At the DFT-PBEsol level, Ca2AgAuAs2 (P-6m2, No. 187) shows a formation energy of -0.8 eV per atom. At the RPA@PBEsol level, FePd (Pmma, No. 51) (remark: doubtful: it includes the strain energy of another functional's geometry) shows a formation energy of -0.2 eV per atom. According to rVV10, C18H4F4N4S4 (P-1, No. 2) has a formation energy of -0.2 eV per atom. According to MACE-MPA-0 (machine-learned potential), ordered PtSn0.5Si0.5 (P2_1/m, No. 11) has a formation energy of -0.6 eV per atom. According to DFT-r2SCAN, ZrTa2CrC4 (R3m, No. 160) has a formation energy of -0.6 eV per atom. At the DFT-r2SCAN level, ordered Mn8Sn0.5Ge0.5 (C2/m, No. 12) shows a formation energy of 0.5 eV per atom. According to DFT-PBEsol, Al6AsP5 (Cm) has a formation energy of -0.5 eV per atom. At the MACE-MPA-0+D3(BJ) (machine-learned potential) level, AlAsSe (P2_1/m, No. 11) shows a formation energy of -0.5 eV per atom. At the DFT-PBEsol level, Os2PO5 (I4_1/amd, No. 141) shows a formation energy of -0.9 eV per atom. At the RPA@r2SCAN level, Ta7Fe (I4/mmm, No. 139) shows a formation energy of 0.0 eV per atom. According to DFT-PBEsol, Li3PO4 (I-42m) has a formation energy of -2.5 eV per atom. Measurements on Li3PO4 (Pmn21) find a formation enthalpy of -2096 kJ/mol (powder, 298.15 K, evaluated thermochemical data). According to PET-OMat-S (machine-learned potential), TiMoS2Te2 (P-6m2) (remark: doubtful: it includes the strain energy of another functional's geometry) has a formation energy of -0.7 eV per atom. According to BEEF-vdW, VSn4Se10 (P-3m1, No. 164) (remark: doubtful: it includes the strain energy of another functional's geometry) has a formation energy of -0.4 eV per atom. At the rev-vdW-DF2 level, AgAlOSe (P4/nmm, No. 129) shows a formation energy of -1.1 eV per atom. At the DFT (LDA) level, CsMnSb (P4/nmm, No. 129) (remark: doubtful: it includes the strain energy of another functional's geometry) shows a formation energy of 0.0 eV per atom. According to DFT-r2SCAN, SrCoHgGa2 (P4/mmm) has a formation energy of -0.3 eV per atom. According to rev-vdW-DF2, PtSeBr (C2/m, No. 12) (remark: doubtful: it relaxed to a cell whose proportions differ from the given one's by over 8%) has a formation energy of -0.3 eV per atom. According to OFR2, ZrIr2Pd (P4/mmm, No. 123) has a formation energy of -0.7 eV per atom. According to mBEEF, In4Al2N3As3 (P3m1, No. 156) has a formation energy of -0.1 eV per atom. According to SevenNet-l3i5 (machine-learned potential), Nb2Ag (P4/nmm, No. 129) has a formation energy of 0.1 eV per atom. According to MACE-MPA-0 (machine-learned potential), CrCoAl (I4mm, No. 107) (remark: doubtful: it relaxed to a cell whose proportions differ from the given one's by over 8%) has a formation energy of -0.2 eV per atom. At the PET-OMAD-S (machine-learned potential) level, Pb6Se5Te (P-3m1, No. 164) shows a formation energy of -0.5 eV per atom. At the MACE-MPA-0+D3(BJ) (machine-learned potential) level, CaBi2O4 (Fd-3m) shows a formation energy of -1.9 eV per atom. According to DFT-HSE06, HfTiTa2Si4 (Pmmm, No. 47) has a formation energy of -0.4 eV per atom. According to DFT-r2SCAN, Ga3BP4 (I-42m) (I-42m order) has a formation energy of -0.4 eV per atom. At the DFT-PBEsol level, CrZnO2 (R-3m, No. 166) shows a formation energy of -1.5 eV per atom. According to HSE06+D3(BJ), Sn4Ta4TeSe3 (I4mm, No. 107) has a formation energy of -0.1 eV per atom. According to rSCAN, Zr2GeSb3 (P-4m2) (remark: doubtful: it includes the strain energy of another functional's geometry) has a formation energy of -0.7 eV per atom. At the rev-vdW-DF2 level, AuPO2 (Pm, No. 6) shows a formation energy of -1.2 eV per atom. At the DFT-PBEsol level, MnPd2Al4 (R-3m, No. 166) shows a formation energy of -0.6 eV per atom. At the TPSS level, Mg2SnCdSe4 (C2/m) (remark: doubtful: it includes the strain energy of another functional's geometry) shows a formation energy of -0.9 eV per atom. According to SG4, Nb2PdPtGe2 (Pmc2_1, No. 26) has a formation energy of -0.6 eV per atom.